| Crystal | Space group | System | Theory | Remark | Theoretical band gap [eV] | expt. |
|---|---|---|---|---|---|---|
| O$_{15}$Ra$_{5}$Ta$_{4}$ | P$\bar{3}$m1 | - | DD-RSH-CAM with spin-orbit coupling | - | 5.5 | - |
| Zn2TeS | I-42d | - | hybrid DFT (HSE06) | - | 2.4 | ZnS0.5Te0.5 (alloy): band gap = 2.36 eV |
| Cu3TaTe3S | R3m | - | HSE06+D3 | - | 1.6 | - |
| Ag$_{2}$S$_{2}$SnTe | Cmc2$_{1}$ | - | HSE06+D3 | - | 1.2 | - |
| Ag$_{3}$AsSe$_{4}$ | Pmn2$_{1}$ | - | DFT (r2SCAN) | - | 0.3 | - |
| CoO$_{8}$Ta$_{2}$Zn$_{2}$ | C2/c | - | hybrid DFT (HSE06) | - | 4.1 | - |
| Sc2GaP | Cmcm | - | hybrid DFT (HSE06) | - | 0.0 | - |
| CsSmCdTe3 | Cmcm | - | HSEsol | 4f levels left out | 2.1 | - |
| alpha-BaZn2As2 | Pnma | - | hybrid DFT (HSE06) | - | 0.7 | BaZn2As2 (tetragonal ThCr2Si2-type (beta), I4/mmm): band gap = 0.23 eV (ceramic, four-probe dc conductivity) |
| Ca$_{5}$Ni$_{2}$P | I4/mcm | - | DFT (r2SCAN) | - | 0.0 | - |
| SiTa$_{2}$V$_{3}$ | P6$_{3}$/mmc | - | revTPSS | - | 0.0 | - |
| Bi$_{2}$Se$_{6}$Sn$_{3}$ | R$\bar{3}$m | - | hybrid DFT (HSE06) | - | 0.4 | - |
| O$_{6}$PbTi$_{2}$ | P$\bar{3}$1m | - | hybrid DFT (HSE06) | - | 2.5 | - |
| AgCdCuS$_{4}$Sn | I$\bar{4}$ | - | hybrid DFT (HSE06) | - | 1.2 | - |
| O$_{4}$SnZr | P2/c | start: r²SCAN | GW (G0W0 from r2SCAN) | - | 5.8 | - |
| PbSe$_{8}$Si$_{2}$Y$_{2}$ | Cc | - | hybrid DFT (HSE06) | - | 2.5 | - |
| LaSnO | P4/nmm | - | TASK | - | 0.0 | - |
| HgK$_{2}$SiTe$_{4}$ | I$\bar{4}$2m | - | DFT (r2SCAN) | - | 1.1 | - |
| CuKSe$_{3}$Zr | Cmcm | - | DD-RSH-CAM with spin-orbit coupling | - | 1.2 | band gap = 0.9 eV (powder, diffuse reflectance) |
| CaNb$_{6}$O$_{16}$ | Amm2 | - | r2SCANh | - | 3.1 | - |
| O$_{10}$Sn$_{2}$Ti$_{3}$ | P$\bar{4}$2$_{1}$m | - | hybrid DFT (HSE06) | - | 3.5 | - |
| AsGaSi$_{2}$ | I$\bar{4}$2d | - | hybrid DFT (HSE06) | - | 1.0 | - |
| SnTe | Pnma | - | G0W0 with spin-orbit coupling | - | 0.5 | SnTe (rock salt): band gap = 0.18 eV (300 K, direct) |
| Cd$_{2}$HgTe$_{3}$ | Cc | - | B3LYP | - | 0.9 | - |